Calculated properties

Task: estimate the SevenNet-l3i5 (machine-learned potential) result for tetragonal HfZrNbN3 (I4mm, No. 107) (biaxially strained by +0.8% in the (001) plane).
Answer: cell volume per atom 12 Å³/atom

Q: What does GGA-PBE give for monoclinic Mg2CdZnO4 (Pm, No. 6) (+1.6% biaxial (001) strain at constant perpendicular cell length)?
A: The calculated electronic band gap is 1.2 eV.

Q: What does GGA-PBEsol give for trigonal Zr3Mo4CrN8 (P3m1, No. 156) (uniaxially strained by +0.8% along [0001]) (remark: doubtful)?
A: The average lateral strain is -0.245 %.

Q: What does r²SCAN give for hexagonal KCaCO3F (P-6m2, No. 187) (biaxially strained by -2% in the (0001) plane)?
A: The strain-induced change in total energy is 5.980 meV per atom and the mean in-plane stress (negative in compression) is -3.080 GPa.

Task: estimate the r²SCAN result for trigonal Mn3Co6In2Sb (P-3m1, No. 164) (remark: doubtful: it includes the strain energy of another functional's geometry).
Answer: enthalpy of formation -0.1 eV per atom

Q: What does r²SCAN give for tetragonal Pb2ZrTiO6 (P4/mmm, No. 123) (at a pressure of 3 GPa)?
A: The cell volume per atom is 13 Å³/atom.

Task: estimate the r²SCAN result for orthorhombic TlI (Cmcm, No. 63).
Answer: density 6.836 g cm⁻³, mean distance to the closest neighbouring atom 3.346 Å, cell parameter a 4.671 Å, b 13.10 Å, cell parameter along the c axis 5.258 Å and ⟨d⟩ from the Tl site to its 7 NNs 3.606 Å
In the lab, TlI (Cmcm) shows a density of 7.1 g/cm³ (yellow rhombic) and a = 4.582, b = 12.92, c = 5.251 Å (diffraction, on the paper's own axes).

Task: estimate the GGA-PBE result for a two-dimensional (2D) nanosheet of Hf3TaS6Se2 (ε_biax = +1.5% in plane).
Answer: work function Φ 5.3 eV

Task: estimate the GW (G0W0@PBEsol) result for C5Si (P3m1).
Answer: calculated smallest direct gap 4.491 eV

Task: estimate the GGA-PBE result for cubic SrTl (Pm-3m, No. 221).
Answer: cell volume per atom 35 Å³/atom
Measurements on it find a volume of 32.92 Å³/atom (diffraction).

Task: estimate the LDA result for MgHfO3 (I4/mcm).
Answer: lowest optical phonon frequency at Γ (imaginary shown as negative) -280.5 1/cm

Q: What does GGA-PBEsol give for A15 V3Ga (Pm-3n)?
A: The cell volume per atom is 13 Å³/atom.

Task: estimate the revPBE result for B2 CoAl (Pm-3m, No. 221).
Answer: total magnetic moment per atom 0.0 μB/atom

Q: What does MACE-MPA-0 (machine-learned potential) give for trigonal MnFe2 (P-3m1, No. 164) (+1.5% biaxial (0001) strain at constant perpendicular cell length)?
A: The strain-induced change in total energy is 4.923 meV per atom and the mean in-plane stress (negative in compression) is 4.650 GPa.

Q: What does GGA-PBE give for Co2Pd3Sb2 (Ibam)?
A: The total magnetic moment per atom is 0.0 μB/atom.

Q: What does GGA-PBEsol give for trigonal AlSc2Ga3N6 (P3m1, No. 156) (uniaxially strained by +1% along [0001])?
A: The average electron effective mass is 0.41 mₑ.